First-principles data

[DFT-PBEsol] tetragonal Sr₃HfTiO₇ [I4mm], [001] axis strained uniaxially by +0.75%: unit cell dimension a = 4.000 Å, cell parameter along the c axis = 20.60 Å, density ρ = 6.059 g cm⁻³, mean NN distance = 2.129 Å, shortest bond length from O to its first coordination sphere = 1.925 Å, longest O bond length in the first coordination shell = 2.101 Å
[DFT-PBEsol] PtNiSi4 [R-3m], at 2 GPa: unit cell dimension a = 3.951 Å, cell parameter along the c axis = 19.26 Å, density ρ = 7.004 g cm⁻³, mean NN distance = 2.358 Å, average distance from the Pt site to its 8 nearest neighbors = 2.467 Å
[DFT-PBEsol] FeNiB2 [Pmc21], +1.5% biaxial strain in the (001) plane: unit cell dimension a = 3.084 Å, lattice constant b = 3.960 Å, cell parameter along the c axis = 5.103 Å, density ρ = 7.255 g cm⁻³, mean NN distance = 1.971 Å, shortest bond length from Ni to its first coordination sphere = 2.095 Å
[DFT-PBEsol] β-YDS: unit cell dimension a = 6.854 Å, lattice constant b = 8.966 Å, cell parameter along the c axis = 4.740 Å, density ρ = 4.030 g cm⁻³, mean NN distance = 1.746 Å, cell angle beta (conventional cell) = 101.8 degrees; vs experimental value: a = 6.9, b = 8.98, c = 4.72 Å (on the paper's own axes), density = 4.05 g/cm³ (keiviite, monoclinic, thortveitite group)